First-principles data

α-P₄S₅
functional: rVV10
remark: without LO-TO splitting
top optical phonon: 631 cm-1

TlPS2Se2 [P1]
functional: PET-MAD-S 1.6 (machine-learned potential)
remark: without LO-TO splitting
top optical phonon: 526 cm-1

CaCdSn₂O₆ [Imm2, No. 44]
functional: r²SCAN
remark: without LO-TO splitting
top optical phonon: 743 cm-1

Li2RhO2F [P-3m1]
functional: r²SCAN
remark: without LO-TO splitting
top optical phonon: 594 cm-1

AlSb [F4̄3m, No. 216], (001) in-plane biaxial strain of -2.4%
functional: HSE
remark: without LO-TO splitting
top optical phonon: 332 cm-1
expt.: unstrained AlSb (F-43m): highest zone-centre phonon 319 cm⁻¹ (infrared reststrahlen reflectivity)

Sc3Ga2Al2N7 [R-3m]
functional: GGA-PBEsol
remark: without LO-TO splitting
top optical phonon: 729 cm-1

Ta₂Ti₄C₃N₃ [P3m1, No. 156]
functional: GGA-PBEsol
remark: without LO-TO splitting
top optical phonon: 749 cm-1

CuCdAs [P6₃mc, No. 186], same cell size and shape as CuZnAs
functional: GGA-PBEsol
remark: without LO-TO splitting
top optical phonon: 253 cm-1

Ti₄O₅ [I4/m, No. 87]
functional: HSE
remark: without LO-TO splitting
top optical phonon: 624 cm-1

2H-WSe₂, [112̄0], [0001] shear strain component = +1.5%
functional: PET-OMAD-S+D3(BJ) (machine-learned potential)
remark: without LO-TO splitting
top optical phonon: 313 cm-1
expt.: unstrained WSe2 (P63/mmc): highest zone-centre phonon 310 cm⁻¹ (resonant Raman scattering)

KSrMg₄ [F4̄3m, No. 216]
functional: PET-OMAD-S (machine-learned potential)
remark: without LO-TO splitting
top optical phonon: 232 cm-1

KGaC₂O₆ [R3̄, No. 148], same cell size and shape as KAlC₂O₆
functional: r²SCAN
remark: without LO-TO splitting
top optical phonon: 1440 cm-1

ScIrCu₆ [Fm3̄m, No. 225]
functional: GGA-PBEsol
remark: without LO-TO splitting
top optical phonon: 276 cm-1

CsIn3Br4 [Cmmm]
functional: r²SCAN
remark: without LO-TO splitting
top optical phonon: 99 cm-1

Cu2HgSiSeS2Te [Cm], -1.5% uniaxial strain along [100]
functional: r²SCAN
remark: without LO-TO splitting
top optical phonon: 458 cm-1

Mg₃Nb₂O₈ [C2/m, No. 12], under uniaxial strain of -3% in the [001] direction
functional: MACE-MPA-0 (machine-learned potential)
remark: without LO-TO splitting
top optical phonon: 803 cm-1